- Ge2 S4 Se1 Sn2 Te3, sheet: HSE06 hybrid DFT theoretical energy gap 0.00 eV
- Cd3 Hg1 Te6 Zn2 in P1: DFT (PBEsol) theoretical energy gap 0.50 eV
- α-germanium monosulfide, sheet, 1L: HSE06@PBE theoretical energy gap 2.29 eV [experiment: GeS (Pnma): band gap = 1.6 eV (nanostructure, 60 layers, absorption edge)]
- As1 Ga1 P2 in Cm, sheet, 2L: PBE+D3(BJ) theoretical energy gap 0.00 eV